Calculated properties

Calculations on thorium dioxide in No. 136 with PBE0 yield a computed VBM–CBM gap of 6.3 eV. Experiment gives ThO2 (fluorite (cubic), Fm-3m) a band gap of 5.4 eV (single crystal, spectroscopic ellipsometry).